compound; space group; case; method; remark; volume [Å³ per atom]; expt.
Cd3Al2Se6; R3; -; DFT-r2SCAN; -; 27.7; -
PdNi; Cmcm; spins antiparallel between neighbouring (001) planes; DFT-r2SCAN; -; 13.2; -
ordered Ca2IrRhAl0.5Ga0.5; C2; -; MACE-MPA-0 (machine-learned potential); -; 20.8; -
CuAuLi8; I41/a; +0.5% biaxial strain in the (001) plane; DFT-HSE06; -; 16.4; -
ordered Ga0.5Al0.5P0.5As0.5; P3m1; biaxial ε∥ = +3%, (0001) plane; PBEsol+D3(BJ); -; 22.1; -
NiS2; P-3m1; -; DFT (LDA); doubtful: it relaxed to a cell whose proportions differ from the given one's by over 8%; 13.9; NiS2 (Pa-3): volume 15.24 Å³/atom (135 K, diffraction)
ZrTa2Fe3; P4/mmm; spins ferromagnetic; DFT-r2SCAN; -; 15.0; -
MgZn2SSe2; Cmc2_1; -; PET-OMat-S (machine-learned potential); -; 23.5; -
C10H7Sb3; P-1; -; r2SCAN+D3(BJ); -; 15.1; -
BaRu2Ge2; Fddd; -; BEEF-vdW; -; 22.2; -
CsMnC3N3; Fm-3m; -1.5% uniaxial strain along [111]; DFT-PBEsol; -; 15.4; -
Mo2RhAl; P4/mmm; -; MACE-MPA-0 (machine-learned potential); -; 14.9; -
Ag2NiAu; P4/mmm; at a pressure of 6 GPa; DFT-PBEsol; -; 14.6; -
Br; P2_1/c; -; rev-vdW-DF2; -; 31.3; Br (Cmce): volume 32.57 Å³/atom (123 K, diffraction)
BiZnPTe; R-3m; -; PET-OMat-S+D3(BJ) (machine-learned potential); -; 25.0; -
Ag9Li; Pmmm; -; DFT-HSE06; -; 17.5; -